First-principles data

Calculations on SrO$_2$ (space group Immm) with r2SCAN yield a volume of 15.3 A^3/atom. Measurements on SrO2 (I4/mmm) find a volume of 13.76 Å³/atom (diffraction).